hexagonal Yb₅Si₃ (space group P6₃/mcm) | PBEsol | energy of formation -0.53 eV/atom; vs observed: formation enthalpy -386.4 kJ/mol (298 K, Knudsen effusion mass spectrometry and weight loss)
rhombohedral CsRb₂Au₃As₂ (space group R-3m) | r2SCAN | calculated band gap 1.50 eV
palmierite-type strontium orthovanadate, point defect Sn(V), x_Sn = 25% | PBEsol+U | net spin moment of the cell 1 μB
cubic calcium hexafluorozirconate (space group Fm-3m), (0 0 1) slab, slab thickness = 12.8 Å | r2SCAN | surface energy 0.34 J/m2
Mg6Pd2Cu (space group P-3m1) | PBEsol | elastic constant C33 118.3 GPa | elastic constant C44 13.33 GPa | Poisson's ratio (Hill average) 0.360 | longitudinal speed of sound in a polycrystal 4.569 km/s | transverse speed of sound in a polycrystal 2.135 km/s | elastic Debye temperature 277.0 K
monoclinic Ba₂In₃Bi₂ (space group C2/m), (1 0 0) slab, slab thickness = 17.3 Å | r2SCAN | work function 3.43 eV
Hf2NiP (space group P21/m), (010) surface, 7.1 Å film | HSE06 | work function 3.66 eV
rhombohedral La₅As₄Bi (space group R-3m), neutral point defect v(La) (site 2 of 3), 40-atom supercell, referenced to the pure elements | SOGGA (remark: doubtful: it includes the strain energy of another functional's geometry) | defect formation energy 5.67 eV
tetragonal calcium tungsten oxide (CaWO₄) (space group I4₁/a), point defect Hf(Ca), x_Hf = 10% | HSE06 | calculated widest gap near the Fermi level 4.768 eV | calculated gap between filled and empty levels 0.097 eV | net spin moment of the cell 2 μB
monoclinic ScIn₄AlN₆ (space group C2), neutral point defect Al(In) (site 4 of 4), 36-site supercell | r2SCAN0 | calculated widest gap near the Fermi level 3.031 eV | calculated gap between filled and empty levels 3.031 eV
MgTiZn₂, (110) thin film, approx. thickness 9 Å, Cd instead of the outermost Mg | r2SCAN | density of states within about 0.2 eV of the Fermi level 0.613 states/eV per atom
cubic MoNi₃ (space group Pm-3n), neutral point defect v(Ni), 32-site supercell, μ_Ni at the Ni-rich limit | rev-vdW-DF2 (remark: doubtful: it includes the strain energy of another functional's geometry) | defect formation energy 1.46 eV
hexagonal BaGaAl (space group P-6m2), (11-20) slab, slab thickness = 17.7 Å | HSE06 | calculated band gap 0.00 eV
triclinic Sn₂Si₅ (space group P1) | SCAN | density of states within about 0.4 eV of the Fermi level 0.087 states/eV per atom
rhombohedral ordered In₀.₂Ga₀.₈P (space group R3m) | LDA | mean electron mass 0.08 m_e
Al2SiO5 (space group Pnnm), In substituting for Al (6-fold site), 1 in 8 | AM05 (remark: doubtful: it includes the strain energy of another functional's geometry) | substitution energy 4.26 eV
orthorhombic Ag₂Cu₃Al₈ (space group Cmmm), (1 1 0) slab, slab thickness = 20.5 Å | OFR2 (remark: doubtful: it includes the strain energy of another functional's geometry) | surface energy 1.10 J/m2
LaZnGa3 (space group I4mm), Li substituting for Ga (5-fold site), 1 in 15 | WC (remark: doubtful: it includes the strain energy of another functional's geometry) | substitution energy 0.50 eV
PbNbO3 (space group Pm-3m), neutral Pb vacancy, 40-atom cell, from the pure elements | TPSS (remark: doubtful: it includes the strain energy of another functional's geometry) | defect formation energy -1.73 eV
tetragonal In₅AlP₄As₂ (space group P-4m2), point defect Sn(In) (next to 4 As), 1-in-20 replacement | HSE06 | calculated widest gap near the Fermi level 0.991 eV | calculated gap between filled and empty levels 0.000 eV
NaFeGe₂O₆ pyroxene, (0 0 1) slab, slab thickness = 5.3 Å | WC (remark: not the ground state; doubtful: it includes the strain energy of another functional's geometry) | surface energy 1.10 J/m2
WRu₂Si, (110) thin film, about 8 Å thick, orientation given in the ordered crystal's axes, with iron in place of the outermost ruthenium | HISS | density of states within about 0.2 eV of the Fermi level 0.277 states/eV per atom | spin polarisation near the Fermi level 1.24 % | largest spin moment on one atom 2.800 μB
monoclinic LaZnC (space group C2/m), point defect Ga(Zn), 1-in-8 replacement | vdW-DF-C09 | density of states within about 0.4 eV of the Fermi level 0.648 states/eV per atom
monoclinic RuOsPO₅ (space group C2/c) | MACE-MPA-0 (machine-learned potential) | transverse speed of sound in a polycrystal 2.289 km/s | elastic Debye temperature 339.9 K
orthorhombic NaH₃O₂ (space group Pbca), neutral point defect v(O) (3-fold site), 48-atom supercell, referenced to the pure elements | LDA (remark: doubtful: it includes the strain energy of another functional's geometry) | defect formation energy 4.51 eV
tetragonal V₂WRh (space group P4/mmm) | r2SCAN | lattice constant a 3.043 Å | lattice constant c 6.055 Å
monoclinic Ca₂NbN₃ (space group C2/c) | PBEsol | elastic Debye temperature 489.2 K
D019 MoCo₃ (space group P6₃/mmc), point defect Mn(Mo), 1-in-6 replacement | PBEsol | density of states within about 0.4 eV of the Fermi level 1.074 states/eV per atom | spin polarisation near the Fermi level 14.30 % | net spin moment of the cell 5.917 μB | largest spin moment on one atom 1.819 μB
monoclinic ordered Sn₀.₅Ge₀.₅Te (space group Cm), (0 1 0) slab, slab thickness = 4.3 Å | PBEsol | mean distance to the nearest neighbour 2.833 Å | distance between the film's outermost nuclei 2.321 Å | shortest distance between two atoms 2.762 Å
rhombohedral Zr₂B (space group R-3m), point defect C(B), 1-in-8 replacement | PBEsol | density of states within about 0.4 eV of the Fermi level 0.689 states/eV per atom
orthorhombic Mg₃Y₂Co₂ (space group Cmmm), (1 0 0) slab, slab thickness = 3.7 Å | PBEsol | work function 3.41 eV
Cu2CdSiSSe3 (space group Cm), Te substituting for S, 1 in 4 | r2SCAN | lattice constant a 8.072 Å | lattice constant b 8.082 Å | lattice constant c 6.739 Å | mean distance from the doped site to its 3 nearest neighbours 2.518 Å | change in volume per atom 2.491 %